Simulation summary

Crystal  Symmetry  System  Functional  Mean atomic volume [Å³ per atom]  experiment
tetragonal CsO2  I4/mmm  -1.2% biaxial strain in the (001) plane  PET-OMAD-S (machine-learned potential)  21.7  unstrained CsO2 (I4/mmm): volume 24.55 Å³/atom (diffraction)
monoclinic HfO2  -  (100) plane strained biaxially by -3%  PET-OMat-S (machine-learned potential)  11.2  unstrained HfO2 (P21/c): volume 11.53 Å³/atom (diffraction)